Computed values

cubic V6OsGe (Pm-3), uniaxial strain ε = +1.5% along [110]
functional: PBE
electronic density of states near the Fermi level (within about 0.2 eV): 0.871 states/eV per atom
energy relative to the unstrained structure: 2.145 meV/atom
applied uniaxial stress (σ > 0 for tension): 3.431 GPa

tetragonal RbCuMnS2 (I-4m2), under biaxial strain of -1% in the (100) plane
functional: PBEsol
hole effective mass (harmonic mean over directions): 1.152 m_e
maximum local spin moment: 3.590 Bohr magnetons
energy relative to the unstrained structure: 1.175 meV/atom
mean in-plane stress σ∥ (positive = tensile): -0.888 GPa

Sc3PbC (Pm-3m), -1.5% biaxial strain in the (001) plane
functional: PET-MAD-S 1.6 (machine-learned potential)
energy relative to the unstrained structure: 5.910 meV/atom
mean in-plane stress σ∥ (positive = tensile): -3.516 GPa

BC8 tin
functional: PBE
cell volume per atom: 33.8 Å³ per atom
experiment: Sn (I41/amd): volume = 27.06 Å³/atom (298 K, diffraction)

2H-YCuO2 (P63/mmc), at 3 GPa
functional: LDA
cell volume per atom: 14.4 Å³ per atom

MnBiTe3 (C2/m), +1.5% shear strain between [001] and [010]
functional: rev-vdW-DF2
magnetic moment per atom: 0.00 Bohr magnetons per atom

orthorhombic MnFe2Co4Ni5 (Pmm2), under biaxial strain of -0.8% in the (001) plane
functional: MEAM (force field)
energy relative to the unstrained structure: 1.191 meV/atom
mean in-plane stress σ∥ (positive = tensile): -2.144 GPa

orthorhombic InAl3Sb4 (Pmm2)
functional: PET-OMAD-S (machine-learned potential)
remark: doubtful: it relaxed to a cell whose proportions differ from the given one's by over 8%
cell volume per atom: 29.1 Å³ per atom

Bi2Te2S, nanosheet, +3.6% uniaxial strain along the shortest lattice vector, other dimensions fixed
functional: PBE
lowest zone-center optical phonon frequency (negative if imaginary): 31.10 1/cm

monoclinic La5N4Sb (C2/m)
functional: PBE+D3
calculated Eg: 0.00 eV

ScCu2AlO4 (C2/m), +6.75% shear strain between [010] and [100]
functional: PET-OMat-S (machine-learned potential)
energy relative to the unstrained structure: 4.762 meV/atom
τ_shear: 1.929 GPa

orthorhombic MnFe3Ni3Co (Pmm2), under 3 GPa
functional: MEAM (force field)
cell volume per atom: 11.3 Å³ per atom

rhombohedral Ru4GeSi3 (R3)
functional: PET-OMat-S (machine-learned potential)
formation energy per atom: -0.51 eV per atom

orthorhombic CoAgInSb (Pmn21), keeping the CoAgAlSb lattice
functional: PBEsol
electronic density of states near the Fermi level (within about 0.2 eV): 0.542 states/eV per atom

hexagonal tungsten phosphide (WP) (P-6m2)
functional: PBE+rVV10L
calculated Eg: 0.00 eV
experiment: WP (Pnma): band gap = 0 eV (a metal, no gap)

monoclinic HfTi3O8 (C2/m), under biaxial strain of +2% in the (100) plane
functional: PET-MAD-S 1.6 (machine-learned potential)
energy relative to the unstrained structure: 9.008 meV/atom
mean in-plane stress σ∥ (positive = tensile): 6.589 GPa